Calculated properties

With DD-RSH-CAM with spin-orbit coupling, we obtain for Li<sub>3</sub>Be<sub>2</sub>ZnAs<sub>3</sub> (P3m1, #156) a computed band gap of 1.5 eV. With HSE06, we obtain for Hg4As3P5 (P1) a computed band gap of 1.0 eV. Calculations on ScTiCoNiAs<sub>2</sub> (R3m, #160) with r2SCAN yield a computed band gap of 1.0 eV. With HSE06, we obtain for titanite-type CaGe2O5 (C2/c) a computed band gap of 4.7 eV. Calculations on Cr2MoCN2 (No. 194) with HSE06 yield a computed band gap of 0.4 eV. With HSE06, we obtain for Sc<sub>3</sub>AsSe<sub>3</sub> (Pm-3m, #221) a computed band gap of 0.2 eV. Calculations on Zr<sub>2</sub>BeBN (P-6m2, #187) with r2SCAN yield a computed band gap of 0.0 eV. Calculations on BaHfN<sub>2</sub> (P4/nmm, #129) with HSEsol yield a computed band gap of 2.2 eV. As measured, BaHfN2 (P4/nmm) has a band gap of 2.17 eV (polycrystal, optical absorption edge).